Calculated properties

Task: estimate the r2SCAN+rVV10 result for ordered SrTe0.5S0.5 (P4/mmm, #123).
Answer: bulk modulus K 43 GPa

Task: estimate the r2SCAN+rVV10 result for Cu2ZnIn2S5 (Cm, #8).
Answer: bulk modulus K 77 GPa

Task: estimate the r²SCAN result for MoPd3 (R-3m).
Answer: bulk modulus K 207 GPa

Q: What does r²SCAN give for AuSi (Cmcm, #63)?
A: The bulk modulus K is 65 GPa.

Task: estimate the r²SCAN result for Pb2Mg(BO3)2 (C2/m, #12).
Answer: bulk modulus K 82 GPa

Task: estimate the PBEsol result for Sc8Te (I4/mmm).
Answer: bulk modulus K 61 GPa

Q: What does r²SCAN give for ordered Mg1.5Zn0.5Au (P-3m1, #164)?
A: The bulk modulus K is 78 GPa.

Task: estimate the r2SCAN+rVV10 result for ordered Mg0.25Cd0.25Zn0.5Te (I-4, #82).
Answer: bulk modulus K 46 GPa

Q: What does r²SCAN give for Sc12C5N (C2/m)?
A: The bulk modulus K is 87 GPa.

Q: What does r²SCAN give for Ba3BP3O12 (Ibca)?
A: The bulk modulus K is 66 GPa.

Task: estimate the r²SCAN result for scheelite-type YVO4 (I41/a, #88).
Answer: bulk modulus K 155 GPa
Experimentally, YVO4 (I41/a) has a bulk modulus of 138 GPa (powder, high-pressure XRD).

Q: What does r²SCAN give for Nb2VC2 (C2/m, #12)?
A: The bulk modulus K is 235 GPa.

Q: What does r²SCAN give for EuPd2Si2 (I4/mmm)?
A: The bulk modulus K is 115 GPa.

Task: estimate the r²SCAN result for Sr6Nb2O11 (P1, #1).
Answer: bulk modulus K 99 GPa

Task: estimate the r2SCAN+rVV10 result for Ga2TeS2 (Cc).
Answer: bulk modulus K 41 GPa

Q: What does r2SCAN+rVV10 give for La4Bi3Te (I4/mmm, #139)?
A: The bulk modulus K is 55 GPa.

Q: What does r²SCAN give for ordered In0.5Ga0.5N (I-42d, #122)?
A: The bulk modulus K is 166 GPa.

Task: estimate the r²SCAN result for Ca3Ag2Sn (Cmcm, #63).
Answer: bulk modulus K 39 GPa

Task: estimate the PBEsol result for W3Cr5 (Amm2, #38).
Answer: bulk modulus K 289 GPa

Task: estimate the r2SCAN+rVV10 result for KCuHfTe3 (P21/m, #11).
Answer: bulk modulus K 30 GPa

Q: What does r2SCAN+rVV10 give for HfAsTe (Immm, #71)?
A: The bulk modulus K is 93 GPa.

Q: What does r²SCAN give for Mo5AlGe2 (I4/mcm, #140)?
A: The bulk modulus K is 222 GPa.

Task: estimate the r²SCAN result for Ca2Te3O8 (C2/c, #15).
Answer: bulk modulus K 28 GPa

Q: What does r2SCAN+rVV10 give for Ba2MgCl6 (P21/c, #14)?
A: The bulk modulus K is 27 GPa.

Q: What does r²SCAN give for MgZr2In3 (Cmmm)?
A: The bulk modulus K is 87 GPa.

Task: estimate the r²SCAN result for MgAu2F8 (P21/c, #14).
Answer: bulk modulus K 24 GPa

Q: What does r2SCAN+D4 give for Zr3TaSe8 (R-3m, #166)?
A: The bulk modulus K is 33 GPa.

Task: estimate the r²SCAN result for La2O2(CO3) (C2/c, #15).
Answer: bulk modulus K 117 GPa

Q: What does r²SCAN give for half-Heusler CePtBi?
A: The bulk modulus K is 87 GPa.

Task: estimate the r²SCAN result for LiIrSn2 (Fm-3m, #225).
Answer: bulk modulus K 116 GPa

Q: What does r²SCAN give for SmNiIn (P-62m, #189)?
A: The bulk modulus K is 88 GPa.

Task: estimate the r²SCAN result for Ba24MnZr5O36 (P-3, #147).
Answer: bulk modulus K 82 GPa